At the WC level, KGaO2 (space group Fd-3m, cubic) (under 5 GPa) shows a volume of 18.3 Å3/atom. As measured, KGaO2 (Pbca) at ambient pressure has a volume of 15.07 Å³/atom (diffraction).